DFT results

Cd2SSe (100) surface (Pmn21), 8.4 Å film by r2SCAN meta-GGA -> calculated band gap Eg 1.94 eV
MgTe (Fm-3m), (001) surface, 11.9 Å film by DFT-LDA -> calculated band gap Eg 0.67 eV [experiment: bulk MgTe (F-43m): band gap 3.6 eV]
SnPbSi3CGe4 (Cm) by RPBE -> calculated band gap Eg 0.00 eV
schiavinatoite (BNbO4), (110) face, 8.8 Å film by HSE06@PBE -> calculated band gap Eg 4.78 eV
InGa2P2As (Imm2) by DFT-LDA -> calculated band gap Eg 0.53 eV
Ti4VN5 (001) surface (Immm), 22.2 Å film by DFT-LDA -> calculated band gap Eg 0.00 eV
VMn (Pm-3m), (110) surface, 6.1 Å film by GGA-PBEsol (remark: doubtful) -> calculated band gap Eg 0.00 eV
GaAlO3 (0001) surface (R-3), 13.4 Å film by PBE0@PBE -> calculated band gap Eg 6.06 eV [experiment: GaAlO3 (alloy, R-3c): band gap 6.45 eV (film, XPS energy-loss onset)]